Computed values

When α-Ga4GeO8 in C2/m is calculated with HSE06, the formation energy per atom is -1.90 eV/atom. When NdMg3 in Fm-3m is calculated with r2SCAN, the crystal density is 3.55 g/cc, the E_compound − E_competing phases is -35 meV atom⁻¹ and the electronic density of states at the Fermi level N(E_F) is 0.45 per eV per atom. When Cs1 K1 O4 Pb1 Ti1 in R3, No. 146 is calculated with DD-r2SCANH with spin-orbit coupling, the bandgap difference (lowest direct − fundamental, DD-r2SCANH) is 0.04 eV. When the (221) A15 Zr₃Au surface in Pm-3n, No. 223 is calculated with r2SCAN, the E_surf is 1.90 J m-2. We ran r2SCAN on the (101) bct indium metal surface and found that its E_surf is 0.35 J m-2. Measurements on In (I4/mmm) find a mean surface energy of 0.674 J/m² (high temperature, near melting point). When Co2 H2 Ni13 O32 Zn15 in Cm, No. 8 is calculated with r2SCAN+U, the mean atomic volume is 9.3 Å³ per atom. When Cl6 Li1 Rb2 Sb1 in Fm-3m, No. 225 is calculated with r2SCAN+rVV10, the net magnetic moment μ is 0.00 μB/atom. We ran r2SCAN+rVV10 on the (310) surface of SrWO4 in I41/amd and found that its E_surf is 0.60 J m-2. When ordered MgSe₀.₂S₀.₈ in R3m, No. 160 is calculated with HSE06+D3, the calculated direct gap E_g^dir is 4.15 eV, the calculated electronic band gap E_g with SOC included is 3.37 eV, the crystal density is 3.16 g/cc and the E_compound − E_competing phases is 28 meV atom⁻¹. When the (111) surface of Pd5B2 in C2/c is calculated with r2SCAN, the E_surf is 1.68 J m-2. When a (201)-oriented surface of vanadium dioxide fluoride (VO₂F) in P2₁/c, No. 14 is calculated with r2SCAN+U+rVV10, the E_surf is 0.40 J m-2. We ran r2SCAN+D4 on Al2 Cu1 H1 O4 in Cm, No. 8 and found that its formation energy per atom is -2.32 eV/atom. When Bi2 O4 Pb2 Te1 in I4/mmm, No. 139 is calculated with HSE06, the calculated direct gap E_g^dir is 1.77 eV. When Al1 Ca4 Ga2 O10 Sc1 in P2₁/c, No. 14 is calculated with PBEsol, the shear elastic modulus is 65 GPa and the elastic modulus (E) is 169 GPa. We ran HSE06 on Ag5 Cs1 Se3 in P4₂/mnm, No. 136 and found that its calculated direct gap E_g^dir is 0.67 eV, its calculated electronic band gap E_g with SOC included is 0.62 eV, its crystal density is 6.60 g/cc and its E_compound − E_competing phases is 11 meV atom⁻¹. When Ba1 Hf1 Na1 O6 Sb1 in P4/nmm, No. 129 is calculated with HSE06, the formation energy per atom is -2.53 eV/atom. When Al1 As1 S4 in P-42c, No. 112 is calculated with r2SCAN, the net magnetic moment μ is 0.00 μB/atom. We ran HSE06 on Ac1 Bi8 O48 Sc7 Sr16 in P-1, No. 2 and found that its calculated E_gap is 3.51 eV. We ran r2SCAN on the (111) Cu3 Li1 S2 surface in Pn-3m, No. 224 and found that its E_surf is 0.22 J m-2. When ordered In₀.₈Ga₀.₂As in R3m, No. 160 is calculated with HSE06, the calculated E_gap is 0.35 eV. When In0.8Ga0.2As (alloy, zinc blende, F-43m) is measured, the band gap is 0.52 eV (film, 300 K, photoluminescence). We ran r2SCAN on Na2Mg2NiGa4Al18Ti2O41 in Cm and found that its formation energy per atom is -2.97 eV/atom. We ran r2SCAN on Al1 Fe4 Ir3 in P2₁/m, No. 11 and found that its crystal density is 13.06 g/cc, its E_compound − E_competing phases is 69 meV atom⁻¹, its atomization energy per atom is 5.78 eV/atom and its electronic density of states at the Fermi level N(E_F) is 0.30 per eV per atom. We ran r2SCAN on As1 S1 Sc2 in P6₃/mmc, No. 194 and found that its mean atomic volume is 19.3 Å³ per atom. We ran HSE06 on Al1 As1 Mg1 Te1 in Pca2₁, No. 29 and found that its calculated direct gap E_g^dir is 2.82 eV, its calculated electronic band gap E_g with SOC included is 2.64 eV, its crystal density is 3.81 g/cc and its E_compound − E_competing phases is 68 meV atom⁻¹.